When a substitutional Zn impurity at the Sn site (Zn_Sn) in Y₅Sn₃ in #193 (sublattice concentration 1/12) is calculated with DFT (r2SCAN), the lattice constant a is 8.924 Å, the cell parameter along the c axis is 6.616 Å, the mean dopant-site bond length (CN = 11) is 3.313 Å and the ΔV/V (per-atom volumes) is -0.414 %.
We ran DFT (r2SCAN) on CrRu₃ in #59 and found that its lattice constant a is 4.203 Å, its unit cell dimension b is 5.352 Å, its cell parameter along the c axis is 4.633 Å, its density ρ is 11.32 g/cc, its mean nearest-neighbor separation is 2.590 Å and its shortest nearest-neighbor distance is 2.576 Å.
When a substitutional Si impurity at the Bi site (Si_Bi) in BiSe₂ in #2 (sublattice concentration 1/12) is calculated with rVV10, the lattice constant a is 4.209 Å, the unit cell dimension b is 5.851 Å, the cell parameter along the c axis is 7.797 Å, the mean dopant-site bond length (CN = 7) is 2.856 Å and the ΔV/V (per-atom volumes) is -2.319 %.
We ran DFT (r2SCAN) on a substitutional Ge impurity at the P site (Ge_P) in H₆PNO₄ in #122 (sublattice concentration 1/4) and found that its lattice constant a is 7.533 Å, its cell parameter along the c axis is 7.651 Å, its mean dopant-site bond length (CN = 4) is 1.754 Å and its ΔV/V (per-atom volumes) is 5.718 %.
We ran DFT (r2SCAN) on Ni substituting for Mg in ilmenite-type MgGeO3 in R-3 (1 in 8) and found that its lattice constant a is 4.942 Å, its cell parameter along the c axis is 13.73 Å, its mean dopant-site bond length (CN = 6) is 2.086 Å and its ΔV/V (per-atom volumes) is -0.109 %.
We ran DFT (r2SCAN) on a substitutional O impurity at the N site (O_N) in ordered Sc₀.₅In₀.₅N in #115 (sublattice concentration 1/16) and found that its lattice constant a is 3.515 Å, its cell parameter along the c axis is 4.887 Å, its mean dopant-site bond length (CN = 4) is 2.189 Å and its ΔV/V (per-atom volumes) is 0.684 %.
When a substitutional Bi impurity at the Ta site (Bi_Ta) (site 1 of 4) in Ta₅Nb₂MoC₈ in #12 (sublattice concentration 1/10) is calculated with DFT (r2SCAN), the lattice constant a is 11.00 Å, the unit cell dimension b is 6.360 Å, the cell parameter along the c axis is 6.362 Å, the mean dopant-site bond length (CN = 6) is 2.356 Å and the ΔV/V (per-atom volumes) is 2.865 %.
When a substitutional Ir impurity at the Co site (Ir_Co) in Mn₂CoZn in #99 (sublattice concentration 1/8) is calculated with DFT-PBEsol (remark: doubtful), the lattice constant a is 2.846 Å, the cell parameter along the c axis is 5.691 Å, the mean dopant-site bond length (CN = 14) is 2.656 Å and the ΔV/V (per-atom volumes) is 1.305 %.
We ran DFT (r2SCAN) on a substitutional Lu impurity at the Y site (Lu_Y) in MgYCu in #189 (Lu doping level: 5.56%) and found that its lattice constant a is 7.474 Å, its cell parameter along the c axis is 3.952 Å, its mean dopant-site bond length (CN = 11) is 3.148 Å and its ΔV/V (per-atom volumes) is -0.276 %.
We ran DFT (r2SCAN) on Sc₅Fe in #12 and found that its lattice constant a is 11.14 Å, its unit cell dimension b is 3.248 Å, its cell parameter along the c axis is 7.729 Å, its density ρ is 3.592 g/cc, its mean nearest-neighbor separation is 2.760 Å and its interaxial angle β in the conventional cell is 112.0 deg.
When a substitutional B impurity at the C site (B_C) (next to 2 Sc and 4 Ta) in ScTaC₂ in #59 (B doping level: 6.25%) is calculated with DFT (r2SCAN), the lattice constant a is 3.211 Å, the unit cell dimension b is 4.537 Å, the cell parameter along the c axis is 6.490 Å, the mean dopant-site bond length (CN = 6) is 2.312 Å and the ΔV/V (per-atom volumes) is 0.672 %.
We ran DFT-PBEsol on InSb-IV in #63 and found that its lattice constant a is 5.976 Å, its unit cell dimension b is 6.282 Å and its cell parameter along the c axis is 17.32 Å.
When SrSc₄Ni₅ in #123 is calculated with DFT (r2SCAN), the lattice constant a is 3.223 Å, the cell parameter along the c axis is 16.27 Å, the density ρ is 5.511 g/cc, the mean nearest-neighbor separation is 2.724 Å and the shortest nearest-neighbor distance is 2.609 Å.
We ran DFT (r2SCAN) on Ge substituting for Sn in a sheet of Ac2SnAt2 (1 in 7) and found that its lattice constant a is 4.844 Å, its thickness between the outermost atoms is 8.007 Å, its mean dopant-site bond length (CN = 6) is 3.246 Å and its relative variation of the area per atom is -0.961 %.
We ran hybrid DFT (HSE06) on a substitutional Sb impurity at the Bi site (Sb_Bi) in rhombohedral perovskite BiAlO₃ (Sb doping level: 12.5%) and found that its lattice constant a is 5.370 Å, its cell parameter along the c axis is 13.44 Å, its mean dopant-site bond length (CN = 6) is 2.377 Å and its ΔV/V (per-atom volumes) is 0.544 %.
We ran DFT (r2SCAN) on a substitutional Cd impurity at the Hg site (Cd_Hg) in ordered Mg₀.₅Hg₀.₅SiP₂ in #82 (sublattice concentration 1/5) and found that its lattice constant a is 5.679 Å, its cell parameter along the c axis is 10.42 Å, its mean dopant-site bond length (CN = 4) is 2.571 Å and its ΔV/V (per-atom volumes) is 0.059 %.
When Cd substituting for Sc in Y2ScN3 in Cmc21 (16.7% Cd) is calculated with DFT (r2SCAN), the lattice constant a is 11.85 Å, the unit cell dimension b is 6.754 Å, the cell parameter along the c axis is 4.807 Å, the mean dopant-site bond length (CN = 4) is 2.375 Å and the ΔV/V (per-atom volumes) is 0.662 %.
When S substituting for Se (next to 1 Bi and 2 Sb) in Bi3Sb3Se2Te7 in Cm (1 in 6) is calculated with r2SCAN+D3(BJ), the lattice constant a is 22.21 Å, the unit cell dimension b is 4.272 Å, the cell parameter along the c axis is 10.67 Å, the mean dopant-site bond length (CN = 3) is 2.712 Å and the ΔV/V (per-atom volumes) is -0.258 %.
We ran DFT (r2SCAN) on rock-salt GaTe in Fm-3m and found that its lattice constant a is 5.862 Å, its density ρ is 6.505 g/cc, its mean nearest-neighbor separation is 2.931 Å and its shortest nearest-neighbor distance is 2.931 Å. Experimentally, GaTe (monoclinic, C2/m) has a density of 5.44 g/cm³.
When Sc6OsTe2 in P-62m is calculated with DFT (r2SCAN), the lattice constant a is 7.712 Å and the cell parameter along the c axis is 3.883 Å. Experiment gives Sc6OsTe2 (P-62m) a = 7.627, c = 3.864 Å (diffraction).
We ran DFT (r2SCAN) on Fe substituting for In in wurtzite InN in P63mc (1 in 18) and found that its lattice constant a is 3.532 Å, its cell parameter along the c axis is 5.701 Å, its mean dopant-site bond length (CN = 4) is 1.999 Å and its ΔV/V (per-atom volumes) is -1.506 %.
We ran DFT (r2SCAN) on ordered Sn₀.₂₅Ge₀.₇₅S₀.₅Te₀.₅ in #6 and found that its lattice constant a is 6.200 Å, its unit cell dimension b is 4.031 Å and its cell parameter along the c axis is 8.819 Å.
When Hf4Nb2Al3C3 in C2/c is calculated with DFT (r2SCAN), the lattice constant a is 9.629 Å, the unit cell dimension b is 5.562 Å and the cell parameter along the c axis is 14.50 Å.
We ran DFT (r2SCAN) on AuCu₂GeTe₄ in #121 and found that its lattice constant a is 6.061 Å and its cell parameter along the c axis is 11.95 Å.